PBE+D3(BJ) run on Bi2IBr (Cm), +4.5% shear strain between [100] and [010] finished: m_h* (harmonic average over directions) = 0.542 mₑ, energy difference ΔE with respect to the unstrained lattice = 3.711 meV per atom, tangential stress = 0.702 GPa
non-SCC DFTB (tight binding) run on orthorhombic tridymite (silicon(IV) oxide) (#20), +2% biaxial strain parallel to (001), zero out-of-plane strain finished: energy difference ΔE with respect to the unstrained lattice = 2.664 meV per atom, mean in-plane normal stress in the tension-positive convention = 1.552 GPa
AM05 run on MoZr2MnB8 (#47) finished: N(E) within ~0.4 eV of E_F = 0.337 states/eV per atom, spin polarisation of the electronic states near the Fermi level = 17.90 %, largest on-site spin moment = 2.586 μ_B
revPBE run on VInP2Br2 (#187) finished: N(E) within ~0.2 eV of E_F = 0.583 states/eV per atom
LDA run on Ti3GeO4 (#44) finished: N(E) within ~0.2 eV of E_F = 0.432 states/eV per atom
HSE06@PBE run on Zn4GeSiO8 (#82) finished: calculated energy gap = 4.25 eV
MACE-MPA-0 (machine-learned potential) run on Co3Fe (#65), +0.75% uniaxial strain parallel to [001] finished: volume = 11.2 Å^3/atom
PBEsol run on Sr3MgHF7 (Amm2) finished: electron effective mass m* = 1.45 mₑ
PBE run on Co4GeSi3 (#4) finished: ΔH_f = -0.48 eV per atom
PBEsol run on W4Ta (#12), -2.4% biaxial strain parallel to (001) finished: maximum distance from Ta to its first-shell neighbors = 2.819 Å, strain component in the direction normal to (001) = 2.408 %
PBEsol run on gadolinium scandium oxide (#156) finished: volumetric mass density = 6.679 g/cm^3, mean distance to the closest neighbouring atom = 2.159 Å, a-axis lattice constant = 3.553 Å, unit cell dimension c = 5.689 Å, average nearest-neighbor distance at the 7-coordinate Gd site = 2.350 Å; vs measured: GdScO3 (perovskite, Pnma): density 6.638 g/cm³ (from unit-cell volume)
SCAN run on RuBi2ScO6 (#146) finished: net spin moment = 0.10 μB per atom
PBE run on HfMo3N4 (C2/m), +3.6% uniaxial strain along [100] finished: maximum distance from Mo to its first-shell neighbors = 2.281 Å, average Poisson strain = -0.908 %
PET-OMat-S+D3(BJ) (machine-learned potential) run on Hg2MnS3 (#119), +1.5% biaxial strain parallel to (100) finished: volume = 24.5 Å^3/atom
EAM (force field) run on Al2Co (#164) (remark: doubtful: it relaxed to a cell whose proportions differ from the given one's by over 8%) finished: elastic stiffness constant C44 = 41.31 GPa, Poisson's ratio (Hill) = 0.298, longitudinal acoustic velocity (polycrystalline average) = 5.957 km/s, transverse elastic wave velocity in the polycrystal = 3.196 km/s, Debye temperature from elastic wave velocities = 434.6 K
PBEsol run on In4GaAl3N8 (P3m1) finished: volume = 13.0 Å^3/atom
r2SCAN run on awaruite (FeNi3) finished: net spin moment = 1.33 μB per atom; vs measured: saturation moment per atom 1.22 μB (single crystal, 300 K, atomically ordered, volume magnetization)
PBE run on Ir2RuWO8 (#65), +1% biaxial strain parallel to (010) (remark: doubtful) finished: energy difference ΔE with respect to the unstrained lattice = 4.064 meV per atom
r2SCAN+D3(BJ)-ATM run on Sr2TiSnO6 (Pmm2), at 2.5 GPa finished: calculated lowest direct band-gap energy E_dir = 3.141 eV
rev-vdW-DF2 run on tin(II) oxide (#36) finished: volume = 18.0 Å^3/atom; vs measured: volume 19.88 Å³/atom (diffraction)
PBEsol run on Na2Nb4O11 (C2/m) finished: lowest zone-center optical phonon frequency (negative if imaginary) = 74.37 cm^-1
PBEsol run on Ni3Co2Si10 (#71), -2% biaxial strain parallel to (001) finished: maximum distance from Ni to its first-shell neighbors = 2.356 Å, strain component in the direction normal to (001) = 1.462 %
LDA run on α-quartz germanium(IV) oxide (#152), +2.4% biaxial strain parallel to (0001) finished: energy difference ΔE with respect to the unstrained lattice = 2.724 meV per atom, mean in-plane normal stress in the tension-positive convention = 1.590 GPa
LDA run on Pt3TeSe5 (#156), +2.4% biaxial strain parallel to (0001) finished: calculated energy gap = 0.00 eV
GFN1-xTB (tight binding) run on SiGe (#44), +1% biaxial strain parallel to (010), zero out-of-plane strain finished: calculated energy gap = 0.29 eV; vs measured: Si0.5Ge0.5 (alloy, amorphous): optical gap 1.43 eV (film, hydrogenated a-Si,Ge:H, about 50 at.% Ge, magnetron sputtered, Tauc plot)
rev-vdW-DF2 run on MgGeSn4O6 (#99), at p = 1.5 GPa finished: volume = 16.1 Å^3/atom
SevenNet-0 (machine-learned potential) run on Mg2PBr (#160), -1% biaxial strain parallel to (11-20) finished: energy difference ΔE with respect to the unstrained lattice = 0.599 meV per atom, mean in-plane normal stress in the tension-positive convention = -0.353 GPa
r2SCAN run on cubic perovskite thallium manganese trifluoride finished: net spin moment = 0.00 μB per atom
PBEsol run on Ir3Ti3GeSi2 (#174), -1% biaxial strain parallel to (0001) finished: strain component in the direction normal to (0001) = 0.888 %
CHGNet 0.3.0+D3(BJ) (machine-learned potential) run on InLiPCl (#160) (remark: without LO-TO splitting) finished: highest phonon wavenumber at q = 0 (without LO–TO splitting) = 279 cm^-1
PBE run on Al6AuPtLa2 (#8), at p = 1 GPa (remark: doubtful) finished: N(E) within ~0.2 eV of E_F = 0.374 states/eV per atom
PW91 run on CoRhFe2 (#65), +0.5% biaxial strain parallel to (100) finished: calculated energy gap = 0.00 eV